First-principles data

## orthorhombic ZnNi2GeO5 (Imma, no. 74)
r²SCAN+U results
ΔE_f: -1.6 eV per atom

## ZnAl2S4 (P21)
DD-r²SCANH with spin-orbit coupling results
calculated bandgap energy: 5.3 eV
experimental value: ZnAl2S4 (Fd-3m): band gap = 3.5 eV (single crystal, 300 K, optical absorption edge)

## orthorhombic Rh2Sn6Ge (Pcca, no. 54)
r2SCAN meta-GGA results
total magnetic moment per atom: 0.0 μB/atom

## Cs8O(N3)3(SeO4)F (P1)
r²SCAN+rVV10 results
modulus of rigidity: 4 GPa
Young's modulus: 11 GPa

## tetragonal Fe13Co2Rh5 (I4/mmm, no. 139)
r2SCAN meta-GGA results
theoretical density: 8.99 g/cc
energy relative to the most stable decomposition products: 19 meV per atom
atomization energy per atom: 5.04 eV per atom
electronic DOS g(E_F): 0.19 per eV per atom

## hexagonal ZnCr2TiN2 (P63/mmc, no. 194), double counting: following, bands: pbesol, kelvin: 600
PBEsol+DMFT at 600 K, paramagnetic results
DMFT bandgap E_g in the PM phase: 0.0 eV

## orthorhombic Cd2CoO4 (Fddd, no. 70)
HSE06 hybrid DFT results
calculated smallest direct gap: 2.51 eV

## tetragonal MgRu2O6 (P42/mnm, no. 136), (110) surface plane
r2SCAN meta-GGA results
WF: 6.6 eV

## D019 Mn3Ga (P63/mmc, no. 194)
r2SCAN meta-GGA results
magnetisation with non-collinear order allowed: 0.00 T
E_FM − E_min (minimum over collinear and non-collinear orders): 171 meV per magnetic atom

## orthorhombic Ti3NbFe6Sb4 (Cmm2, no. 35)
r2SCAN meta-GGA results
V/N: 16 Å³/atom

## tetragonal V5O12 (I-4, no. 82), (120) surface plane
r2SCAN meta-GGA results
remark: perhaps lowered by a distortion
E_surf: 0.4 J m-2

## monoclinic HgZn2O3 (Pc, no. 7)
r²SCAN+rVV10 results
V/N: 13 Å³/atom

## Nb2V4O9 (P1), (1-10) surface
r2SCAN meta-GGA results
E_surf: 1.4 J m-2

## triclinic NiGe2O5 (P-1, no. 2)
r²SCAN+U results
max. atomic moment: 1.69 Bohr magnetons
magnetization: 0.00 T
FM stabilisation energy against the most favourable competing order: -21 meV per magnetic atom

## monoclinic Co2RhSb3 (P2/m, no. 10)
r²SCAN+rVV10 results
max. atomic moment: 1.98 Bohr magnetons
magnetization: 0.29 T
absolute value of the spin polarization at E_F: 24 %

## hexagonal Ti3Cr3Ge2Si (P-62m, no. 189), (11-21) surface plane
r2SCAN meta-GGA results
E_surf: 2.0 J m-2

## cubic Mg3Sc2Si3O12 (Ia-3d, no. 230)
HSE06 hybrid DFT results
calculated bandgap energy: 6.5 eV

## orthorhombic Zr3O7 (Pmmn, no. 59)
r²SCAN+rVV10 results
total magnetic moment per atom: 0.0 μB/atom

## orthorhombic AuAs (Imma, no. 74), treated as non-magnetic
r²SCAN+rVV10 results
ΔE_f: 0.1 eV per atom

## trigonal MnSi2B2O8 (P-31c, no. 163)
PBEsol+DMFT at 600 K results
share of the density of states projected onto magnetic ions at the poorer gap edge in dynamical mean-field theory (0 if there is no gap or a wide band sets it): 68 %

## Mn3Al (I4/mmm), (111) surface
r2SCAN meta-GGA results
E_surf: 1.9 J m-2

## trigonal MgCoSb6 (P-3m1, no. 164)
r²SCAN+rVV10 results
total magnetic moment per atom: 0.0 μB/atom

## cubic Ti2TcIr (Fm-3m, no. 225)
r2SCAN meta-GGA results
modulus of rigidity: 125 GPa
Young's modulus: 320 GPa

## orthorhombic silver iron disulfide (AgFeS2) (Pna21, no. 33)
r2SCAN meta-GGA results
V/N: 21 Å³/atom
experimental value: AgFeS2 (I-42d): volume = 20.62 Å³/atom (diffraction)